Computed values

- Co2HfSi2 (cobalt hafnium silicide) (space group #139), (100)-oriented surface, 5.5 Å film: DFT (PBE) surface energy 2.69 J/m²
- rock-salt TiN (space group Fm-3m), (001) surface, 10.4 Å film: LDA (VWN) density of states within about 0.2 eV of the Fermi level 0.408 states/eV per atom
- cassiterite (tin(IV) oxide): DFT (PBE) theoretical smallest direct gap 1.065 eV [observed: band gap 3.64 eV]
- H2Cd2O2BrCl (space group #156), sulfur atom occupying a bromine lattice site (S_Br), 1 in 4: HSE06 hybrid DFT (remark: doubtful) net spin moment of the cell 1 μB, largest spin moment on one atom 0.539 μB
- rhombohedral antimony(III) selenide (space group #166), isolated sheet, 1 layer: PBE+D3(BJ) electron affinity 4.79 eV [observed: Sb2Se3 (Pnma): electron affinity 4.15 eV]
- YScInN3 (space group I4mm), (110) surface, 9.3 Å film: DFT-LDA electron affinity 3.20 eV
- BiInBr6, neutral Bi vacancy in a sheet, under +2.4% of biaxial strain in its plane, 32-atom cell: HSE06 hybrid DFT electron affinity 5.61 eV
- LiInTe2 (space group P4/mmm), neutral Te vacancy (next to 2 In and 4 Li), 32-atom cell, from the pure elements: r2SCAN+D3(BJ)+SOC (remark: doubtful: it includes the strain energy of another functional's geometry) formation energy 0.27 eV
- Ga2CS (space group #160): DFT (PBE) mean electron effective mass 0.32 electron masses
- NiZrP2 (space group P4/nmm), (100) surface, 7.2 Å film: AM05 density of states within about 0.2 eV of the Fermi level 0.653 states/eV per atom
- MnCrAl2O4Cl4 (space group #42), isolated sheet, 2 layers: HSE06 hybrid DFT (remark: doubtful) ionization potential 7.93 eV
- H-lanthanum orthoborate(010), 10.3 Å film: r2SCAN meta-GGA (remark: doubtful: it includes the strain energy of another functional's geometry) surface energy 1.16 J/m²
- MgCdZn2O4 (magnesium cadmium zinc oxide) (space group #38), (010)-oriented surface, 7.9 Å film: r2SCAN meta-GGA surface energy 2.63 J/m²
- 2H-gallium(III) antimonide(10-10), 7.5 Å film: HSE06 hybrid DFT ionization potential 4.93 eV [observed: GaSb (F-43m): ionisation energy 4.76 eV]
- rocksalt caesium chloride(001), 10.3 Å film: HSE06@PBE electron affinity 0.88 eV
- CdHgBr4 (cadmium mercury bromide) (space group #115), lithium atom occupying a cadmium lattice site (Li_Cd), under +2% of biaxial strain in the (001) plane, 1 in 4: HSE06 hybrid DFT theoretical widest gap near the Fermi level 2.242 eV, theoretical gap between filled and empty levels 0.091 eV, net spin moment of the cell 1 μB, largest spin moment on one atom 0.111 μB
- La-Ga compound La3Ga (space group #221), (111)-oriented surface, 5.7 Å film: DFT (PBE) work function 3.01 eV
- Ge5C3 (space group #215): PET-OMat-S (machine-learned potential) formation energy 0.57 eV per atom
- wurtzite ZnO (space group P63mc), (10-10) surface, 8.4 Å film: DFT (PBE) electron affinity 4.66 eV [observed: electron affinity 4.6 eV ((10-10) face)]
- TaVTe5Se3 (space group #1): TPSS (remark: doubtful: it includes the strain energy of another functional's geometry) energy of mixing from TaVTe8 and TaVSe8 in the P422 structure -6.693 meV/atom
- TiO2 (space group Pnma), (001) surface, 9.1 Å film: PET-MAD-S 1.6 (machine-learned potential) surface energy 0.84 J/m² [observed: TiO2 (rutile, P42/mnm): mean surface energy 2.2 J/m² (surface enthalpy)]
- indium(II) sulfide (space group #194), isolated sheet, 4 layers: PBE+D3(BJ) hole mass (harmonic mean over directions) 2.654 m_e
- SnGeTe2(010) (space group #8), 6.4 Å film: DFT-LDA ionization potential 4.65 eV
- Mg5CdSSe2Te3 (space group #8): DFT (PBE) hole mass (harmonic mean over directions) 0.535 m_e, energy of mixing from Cd6SSe2Te3 and Mg6SSe2Te3 in the Cm structure 18.50 meV/atom
- Li2Ag5 (space group C2/m), (100) surface, 4.9 Å film: DFT (PBE) work function 4.12 eV
- SnGe2 (tin germanide) (space group #156), (11-20)-oriented surface, 4.2 Å film, hydrogen-capped: PET-OMat-S (machine-learned potential) surface energy relative to the bulk and H2 molecules 0.272 J/m²
- AlSb (space group F-43m), neutral Al vacancy, 32-atom cell: DFT (PBE) (remark: doubtful: the moment doesn't fit the electron count, so bands are partly filled on this k-mesh) net spin moment of the cell 1.847 μB, largest spin moment on one atom 0.246 μB
- w-boron nitride (space group #186), neutral vacant nitrogen site (Va_N), 36-atom cell: DFT (PBEsol) mean outward shift of the defect site's first shell of neighbours 0.032 Å, largest shift of a host atom 0.091 Å
- orthorhombic cobalt ditelluride(001), 7.8 Å film: DFT (PBE) mean distance to the nearest neighbour 2.451 Å, distance between the film's outermost nuclei 5.887 Å, shortest distance between two atoms 2.399 Å
- Zn3SeS2 (space group Imm2): BLYP energy of mixing from ZnSe and ZnS in the F-43m structure 6.007 meV/atom
- indium monobismuthide, slab model of the (100) surface, about 12 Å thick, with Sb for the outermost Bi: DFT (PBEsol) work function 4.33 eV
- Si4C (space group #160): r2SCAN meta-GGA formation energy 0.25 eV per atom